tetragonal SrAg2SnSe4 (space group I-42m), non-spin-polarized
functional: HSEsol
average volume per atom: 26 Å³ per atom

tetragonal magnesium nitride chloride (space group I-42d)
functional: hybrid DFT (HSE06)
average volume per atom: 18 Å³ per atom

Gd2PdN2 (space group I4/mmm)
functional: DFT (PBE)
average volume per atom: 16 Å³ per atom

cubic Tb4Co7Ge6 (space group Im-3m)
functional: DFT (PBE)
average volume per atom: 16 Å³ per atom

monoclinic CdVBr4 (space group P2/m)
functional: DFT (r2SCAN)
average volume per atom: 29 Å³ per atom

NaCu4O(PO4)2Cl (space group P21/c)
functional: r2SCAN+rVV10
average volume per atom: 12 Å³ per atom

V2H (space group P-4m2)
functional: DFT (r2SCAN)
average volume per atom: 10 Å³ per atom

Na3Y3I2Br10 (space group P2/m)
functional: DFT (PBE)
average volume per atom: 48 Å³ per atom

IrSeBr (space group Pnma)
functional: r2SCAN+rVV10
average volume per atom: 21 Å³ per atom

tetragonal Tl3MnI5 (space group I4/mcm)
functional: r2SCAN+U
average volume per atom: 39 Å³ per atom

trigonal hafnium oxide (space group P-3m1)
functional: r2SCAN+rVV10
average volume per atom: 14 Å³ per atom
experiment: HfO2 (P21/c): volume = 11.53 Å³/atom (diffraction)

tetragonal cerium disilicide (space group I4_1/amd)
functional: BEEF-vdW
average volume per atom: 20 Å³ per atom

Ba6Zn5Ga5Si2 (space group P-6m2)
functional: DFT (r2SCAN)
average volume per atom: 28 Å³ per atom

chalcopyrite MgSnSb2
functional: DFT (PBE)
average volume per atom: 36 Å³ per atom

tetragonal Ti2CrH6 (space group I4/mmm)
functional: DFT (PBE)
average volume per atom: 7 Å³ per atom

orthorhombic Zr3P (space group Pnma)
functional: DFT (r2SCAN)
average volume per atom: 20 Å³ per atom